Computed values

Q: What does PBE give for Li2AgSn [Fm-3m, #225]?
A: The heat of formation is -0.3 eV/atom.

Q: What does PBE give for carobbiite (KF)?
A: The mean atomic volume is 20 Å³/atom.
In experiments on it, the volume is 19.11 Å³/atom (diffraction).

Q: What does r2SCAN give for ScRu2In [Fm-3m, #225]?
A: The heat of formation is -0.3 eV/atom.

Task: estimate the HSE06 result for LaLuSe3 [Pnma].
Answer: calculated smallest direct band-gap energy E_g,dir 0.99 eV

Q: What does r2SCAN give for YMnAl [Imma, #74]?
A: The crystallographic density D_x is 4.69 g cm⁻³, the energy above the convex hull of competing phases is -17 meV atom⁻¹, the crystal binding energy relative to isolated atoms is 4.03 eV/atom and the total density of states (TDOS) at E_F is 0.79 per eV per atom.

Task: estimate the HSE06 result for Lu2BeZrO6 [Cmc2_1, #36].
Answer: mean atomic volume 11 Å³/atom

Task: estimate the r2SCAN result for Hf3NiSi3 [C2/m, #12].
Answer: mean atomic volume 16 Å³/atom

Q: What does r2SCAN give for NaLaCu2P2 [P-3m1, #164]?
A: The net magnetization is 0.0 μB per atom.

Task: estimate the r²SCAN+rVV10 result for Tl2HgSb2Te5 [R3m].
Answer: calculated energy gap 0.2 eV

Q: What does r2SCAN give for Y2NiAl4Ge2 [I4/mmm, #139]?
A: The K_0 is 97 GPa.

Task: estimate the r²SCAN+rVV10 result for Cs2TeO4 [Pnma, #62].
Answer: heat of formation -1.6 eV/atom

Task: estimate the HSEsol result for cubic Cs2TiI6.
Answer: heat of formation -1.3 eV/atom

Q: What does r2SCAN give for LiGe2N3 [Cmc2_1, #36]?
A: The mean atomic volume is 11 Å³/atom.

Task: estimate the PBE result for Mn4Al4C [I4/mmm, #139].
Answer: heat of formation -0.2 eV/atom

Task: estimate the r2SCAN result for SrFe2Se4 [I422].
Answer: heat of formation -1.0 eV/atom

Task: estimate the PBE result for cryolite-type Na3GdCl6.
Answer: crystallographic density D_x 2.73 g cm⁻³, energy above the convex hull of competing phases 8 meV atom⁻¹ and crystal binding energy relative to isolated atoms 3.59 eV/atom